At the PET-OMat-S (machine-learned potential) level, CuIn4AlSe8 in P-42m shows a V/N of 28.5 Å³/atom. At the HISS level, Ba2BiSbO6 in R-3 shows a V/N of 15.4 Å³/atom. In experiments on it, the volume is 15.66 Å³/atom (diffraction).